First-principles data

| crystal | symmetry | system | method | remark | result | expt. |
|---|---|---|---|---|---|---|
| monoclinic CdCu2SiTe2S2 | C2, no. 5 | - | derived from a search for surface states (r2SCAN) | - | share of the crystal's semilocal gap that the face keeps 100 % | - |
| Heusler InPd2Sc | - | neutral vacancy on the In sublattice (VIn) | r²SCAN | - | change of the net moment by a vacancy 0.00 μB | - |
| SrAu2O4 | I41/a | - | r²SCAN | - | density 9.21 g/cm³; energy above competing phases -219 meV/atom; cohesive energy 4.07 eV/atom | - |
| cubic samarium copper antimonide (Sm3Cu3Sb4) | I-43d, no. 220 | Mg at an interstitial site (Mg_i) | the study of a defect (r2SCAN, against HSE06's band edges) | - | defect's formation energy in mid-gap, under the growth that favours it 3.75 eV; interstitial's formation energy in mid-gap, from its element 2.92 eV | - |
| orthorhombic copper mercury indium sulfide (CuHg2InS4) | Pmn21, no. 31 | - | HSE06 | - | calculated band gap 0.72 eV | - |
| tetragonal VCoPt2 intermetallic | P4/mmm, no. 123 | - | r²SCAN | - | density 15.06 g/cm³; energy above competing phases 30 meV/atom; cohesive energy 5.62 eV/atom; states at Fermi level 0.69 per eV per atom | - |
| hexagonal yttrium zinc nitride (Y4ZnN3) | P63/mmc, no. 194 | - | GGA-PBEsol | the magnetic order is undecided | largest atomic moment 0.11 μB; magnetisation 0.05 T; size of the spin polarisation at Fermi level 17 % | - |
| tetragonal MnFe8 intermetallic | I4/mmm, no. 139 | - | r²SCAN | - | mean energy of a set of vacancies 1.59 eV | - |
| hexagonal Lu2ReIr3 intermetallic | P63/mmc, no. 194 | - | r²SCAN | - | formation energy -0.78 eV per atom | - |
| orthorhombic TaNb2Pd intermetallic | Cmmm, no. 65 | (112)-oriented surface | r²SCAN | - | surface energy 2.27 J/m² | - |
| trigonal rubidium thallium vanadium oxide (Rb2Tl2V2O7) | P-3m1, no. 164 | - | r2SCAN+U | - | energy of a vacancy of O in a face 4.84 eV | - |
| orthorhombic CdSiN2 | Pmc21, no. 26 | - | HSE06 | - | calculated least direct gap 2.48 eV; calculated band gap with spin-orbit coupling 2.48 eV; density 5.93 g/cm³; energy above competing phases 170 meV/atom | - |
| ZrZnIn | Cmmm | - | r²SCAN | - | formation energy -0.37 eV per atom | - |
| orthorhombic K2TeSe2 | Cmc21, no. 36 | neutral vacancy on the Te sublattice (VTe) | r2SCAN+rVV10 | - | change of the net moment by a vacancy 0.00 μB | - |
| orthorhombic vanadium cobalt silicide (VCoSi) | Pnma, no. 62 | - | r²SCAN | - | volume 11.9 Å³ per atom | volume = 12.23 Å³/atom (293 K, diffraction) |
| monoclinic HfTeO5 | C2/c, no. 15 | - | HSE06 | - | calculated band gap 3.96 eV | - |
| orthorhombic dineodymium trisulfide (Nd2S3) | Pnma, no. 62 | - | HSE06+D3 | - | volume 22.7 Å³ per atom | - |
| rhombohedral zirconium oxide (Zr3O) | R32, no. 155 | F at an interstitial site (F_i) | LDA | - | binding energy of one added F atom 4.03 eV; volume that one added F atom takes up 3.6 Å³; change of the cell's net moment with one F atom added 0.00 μB | - |
| orthorhombic bismuth zirconium oxide (Bi2ZrO5) | Pnma, no. 62 | - | HSE06 | - | calculated band gap 2.46 eV | - |
| rhombohedral LiBa2Zn16 intermetallic | R3m, no. 160 | - | r2SCAN+rVV10 | - | elongation of the equilibrium shape 1; flatness of the equilibrium shape 1.042; share of the equilibrium shape on its main form of face 31 %; mean surface energy of the equilibrium shape 0.94 J/m²; formation energy of a 5 nm particle -0.037 eV per atom; sphericity of the equilibrium shape 0.96 | - |
| tetragonal dibarium germanate (Ba2GeO4) | I4/mmm, no. 139 | - | r2SCAN+U | - | density 6.57 g/cm³; energy above competing phases 153 meV/atom | Ba2GeO4 (orthorhombic, Pnma): density = 5.71 g/cm³ |
| orthorhombic La3Ni2Cu3 intermetallic | Cmcm, no. 63 | - | r2SCAN+rVV10 | - | net magnetic moment 0.00 μB per atom | - |
| tetragonal copper magnesium tin telluride (Cu2MgSnTe4) | I-42m, no. 121 | H at an interstitial site (H_i) | r2SCAN+rVV10, against HSE06's band edges | - | defect's deepest level, from the nearer band edge 0.38 eV; defect's donor level, below the conduction-band bottom 0.38 eV; defect's acceptor level, above the valence-band top 0.55 eV; formation energy of interstitial H⁺ at the valence-band top 1.28 eV | - |
| tetragonal ordered Mg0.5Hg0.5S | I-42d, no. 122 | - | the study of doping limits (r2SCAN, against HSE06's band edges) | - | n-type doping limit below the conduction-band bottom -0.16 eV | - |